Computed values

At the PBE level, Cs2H6SnO6 (space group R-3) shows a total (electronic + ionic) dielectric constant of 7.0.

According to PBE, the (11-20) surface of Ni2Cu (space group P-3m1) (6.3 Å film) has a total magnetic moment per atom of 0.41 μ_B/atom.

At the rev-vdW-DF2 level, the (10-10) surface of Fe2P-type Pd2Ge (film thickness 5.8 Å) shows a density of states within about 0.2 eV of the Fermi energy of 0.323 states/eV per atom.

According to PBEsol, Bi substituting for Sn in SnSi2 (space group I-4m2) (1 in 10) has a substitutional energy of 1.08 eV.

According to PW91, the (10-10) surface of wurtzite CdTe (space group P63mc) (16.2 Å film) has an electron affinity of 4.32 eV. When CdTe (cubic, F-43m) is measured, the electron affinity is 4.28 eV.

At the RPBE level, the (11-20) surface of ordered LiCl0.5I0.5 (space group R-3m) (film thickness 10.0 Å) shows a calculated lowest direct bandgap of 3.746 eV.

At the PBEsol level, the P_Ti^{0} defect in a sheet of TiPBr (36-atom supercell) (remark: doubtful) shows a total spin magnetic moment of the cell of 0.500 μB and a largest local magnetic moment (spin contribution) of 0.031 μB.

According to PBE+D3(BJ), ordered GaTe0.5Se0.5 (space group R3m) has a calculated band gap Eg of 0.36 eV. Experiment gives GaTe0.5Se0.5 (alloy, monoclinic, C2/m) a band gap of 1.8 eV (nanostructure, photoluminescence).

At the PBE+D3(BJ) level, a sheet of SrFI (space group P4/nmm) (1 layer) shows an electron affinity of 2.11 eV.

At the PBEsol level, Si2GeC (space group P-4m2) (remark: doubtful: the cell and its end members may not have kept one structure) shows an enthalpy of mixing ΔH_mix from the F-43m end members SiC and SiGe of 407.2 meV per atom.

At the PBE0@PBE level, anti-Ruddlesden-Popper Ca4Sb2O (space group I4/mmm) shows a calculated band gap Eg of 2.38 eV.

According to PBEsol, the (110) surface of TiCrN2 (space group P4/mmm) (8.3 Å film) has a mean distance to the closest neighbouring atom of 2.016 angstrom, a distance between the top and bottom atomic planes of the slab of 6.319 angstrom and a separation of the closest pair of atoms of 1.940 angstrom.

At the r2SCAN level, ferroelectric LiNbO3 (space group R3c) shows a total (electronic + ionic) dielectric constant of 34.4. In experiments on it, the static permittivity is 28 (single crystal, along polar axis).

According to optB86b-vdW, the (11-20) surface of Cd2MgS3 (space group P3m1) (film thickness 4.1 Å) has a calculated band gap Eg of 2.46 eV.

According to SevenNet-0 (machine-learned potential), alpha-WO3 (space group P4/nmm) has a GH of 92.12 GPa, a Hill-averaged Young's modulus of 238.1 GPa, a C11 of 339.2 GPa, a C12 of 221.3 GPa, a C13 of 104.7 GPa and a C33 of 248.5 GPa.

At the r2SCAN level, the (010) surface of PbCd4S5 (space group C2/m) (film thickness 3.9 Å) shows a mean distance to the closest neighbouring atom of 2.495 angstrom, a distance between the top and bottom atomic planes of the slab of 2.943 angstrom and a separation of the closest pair of atoms of 2.453 angstrom.